First-principles data

At the revPBE+D3(BJ)-ATM level, VTa3O10 in Pm (at p = 10 GPa) shows a V/N of 12.9 Å3/atom.
At the GGA-PBEsol level, GaAlO3 in R3c ([0001] axis strained uniaxially by -0.5%) shows a V/N of 9.1 Å3/atom.
At the PET-MAD-S 1.6+D3(BJ) (machine-learned potential) level, FeGa3 in P42/mnm (+1.5% biaxial strain in the (001) plane) shows a V/N of 15.5 Å3/atom. Experimentally, unstrained FeGa3 (P42/mnm) has a volume of 16.07 Å³/atom (diffraction).
At the PET-OMAD-S+D3(BJ) (machine-learned potential) level, In2SeS in R3m shows a V/N of 25.8 Å3/atom.
According to r2SCAN meta-GGA, PbHgBa in C2/m (ε_biax = +3% in the (001) plane) has a V/N of 34.9 Å3/atom.
According to DFT-LDA, Sc4YN5 in I4/m has a V/N of 11.5 Å3/atom.
According to PET-MAD-S 1.6 (machine-learned potential), AlGaPSb in P3m1 has a V/N of 24.8 Å3/atom.
At the GGA-PBE level, Ga2La in P6/mmm (ε_biax = +1% in the (0001) plane) shows a V/N of 24.4 Å3/atom. In the lab, unstrained Ga2La (P6/mmm) shows a volume of 23.79 Å³/atom (diffraction).